r2SCAN+rVV10 run on FeRu (space group Pm-3m, #221) (remark: doubtful) finished: formation energy = 0.1 eV/atom
PBE run on In3GaAlP5 (space group Cm) finished: volume per atom = 24 Å³ per atom
PBE run on InGaAl2O6 (space group R3, #146) finished: lattice parameter a = 5.083 Å, unit-cell edge length c = 13.58 Å, mass density = 5.485 g/cm³, mean NN distance = 1.939 Å, min. In–1NN distance = 2.097 Å, longest In–X distance (X = first-shell neighbor) = 2.289 Å
LDA run on BeZn2Se3 (space group Immm, #71) finished: volume per atom = 17 Å³ per atom
PBE run on MgCdTe2 (space group R3m) finished: volume per atom = 35 Å³ per atom
PBE run on HfGeTi2O8 (space group P422, #89) (remark: doubtful: it includes the strain energy of another functional's geometry) finished: formation energy = -2.7 eV/atom
PBE run on Li3Zn (space group Fm-3m, #225) finished: lowest optical phonon frequency at Γ (imaginary shown as negative) = 173.2 cm⁻¹
LDA run on GaAlP2 (space group P-4m2, #115) (remark: doubtful) finished: electron effective mass m* = 0.47 m_0
WC run on Sr2LaTaO6 (space group Pmm2, #25) finished: volume per atom = 17 Å³ per atom
PBEsol run on LiHoSe2 (space group R-3m, #166) finished: volume per atom = 22 Å³ per atom
rSCAN run on SnBiSbTe4 (space group I-4m2, #119) (remark: doubtful: it includes the strain energy of another functional's geometry) finished: formation energy = -0.1 eV/atom
LDA run on Mo3Mn3IrAu (space group Pm) finished: volume per atom = 13 Å³ per atom
HSEsol run on corundum (Al2O3) finished: calculated minimum direct energy gap = 7.921 eV; vs measured: band gap 8.86 eV (sapphire, perpendicular orientation)
HSE06@PBE run on Ca2AgInO4 (space group P4/mmm) finished: calculated energy gap = 2.6 eV
LDA run on AlB3As4 (space group Pmm2, #25), at 1.5 GPa finished: volume per atom = 18 Å³ per atom
r2SCAN+rVV10 run on SnSeO4 (space group Pnma) finished: volume per atom = 15 Å³ per atom
MACE-MPA-0+D3(BJ) (machine-learned potential) run on InSbSe2Te (space group R3m, #160) (remark: without LO-TO splitting) finished: top zone-centre optical mode = 196 cm⁻¹
RPBE run on InCuSn2 (space group Pmma), on the lattice of AuCuSn2 finished: electronic DOS in a window of about ±0.2 eV centered on the Fermi energy = 0.416 states/eV per atom
r2SCAN run on HCoSe2 (space group Cmcm), at 2.5 GPa finished: longest H–X distance (X = first-shell neighbor) = 1.734 Å, volumetric strain = -2.731 %
Stillinger-Weber (force field) run on Zn2SSe (space group P3m1, #156), -1% (0001) biaxial strain finished: E_strained − E_unstrained = 1.838 meV/atom, avg. in-plane stress (+ = tension) = -1.402 GPa
r2SCAN run on CuCrS2 (space group R3m), +3% biaxial strain in the (0001) plane, other dimensions held finished: lowest optical phonon frequency at Γ (imaginary shown as negative) = 65.99 cm⁻¹
PBE+U run on PdMnO3 (space group Pmma, #51) finished: formation energy = -1.3 eV/atom
PBEsol run on GaS, sheet, +1.5% uniaxial strain in its plane, at right angles to a shortest lattice vector, other dimensions held (remark: doubtful) finished: mean NN distance = 2.332 Å, min. Ga–1NN distance = 2.332 Å
r2SCAN run on CsSr4 (space group R-3m) finished: mass density = 2.545 g/cm³, mean NN distance = 4.332 Å, lattice parameter a = 4.410 Å, unit-cell edge length c = 56.18 Å, mean bond length between the Cs site and its 12 nearest neighbours = 4.635 Å
HSE06 run on ZrSn3S8 (space group R-3m, #166) finished: calculated energy gap = 1.5 eV
PBE+D4 run on AuSe (space group P63mc, #186) finished: volume per atom = 25 Å³ per atom; vs measured: AuSe (C2/m): volume 23.11 Å³/atom (diffraction)
PET-OMAD-S (machine-learned potential) run on Sc3GaSi (space group Pm-3m, #221) finished: G_Hill = 39.21 GPa, Young's modulus (Voigt–Reuss–Hill average) = 96.58 GPa, elastic stiffness constant C11 = 175.0 GPa, elastic stiffness constant C12 = 2.47 GPa, elastic stiffness constant C44 = 21.65 GPa, Poisson's ratio (Voigt–Reuss–Hill average) = 0.232
PET-MAD-S 1.6+D3(BJ) (machine-learned potential) run on W4Se7Te (space group P3m1, #156), -3.6% (0001) biaxial strain finished: E_strained − E_unstrained = 39.15 meV/atom, avg. in-plane stress (+ = tension) = -8.490 GPa
PBE run on Pb2SSe (space group P4/mmm, #123), -1.2% (001) biaxial strain finished: εzz (z normal to the (001) plane) = 0.305 %
PBEsol run on SnGe2Si3N8 (space group Pm, #6), -3% [100] uniaxial strain finished: lattice parameter a = 7.691 Å, cell parameter along the b axis = 3.054 Å, unit-cell edge length c = 8.003 Å, mass density = 4.610 g/cm³, mean NN distance = 1.772 Å, min. Sn–1NN distance = 1.957 Å
LAK run on TiSiO4 (space group P2), -1.5% biaxial strain in the (100) plane finished: calculated minimum direct energy gap = 4.693 eV
PET-OMAD-S+D3(BJ) (machine-learned potential) run on NaSbF6 (space group Fm-3m, #225), under uniaxial strain of +1.6% in the [110] direction, other dimensions fixed finished: E_strained − E_unstrained = 0.505 meV/atom, applied uniaxial stress (σ > 0 for tension) = 0.546 GPa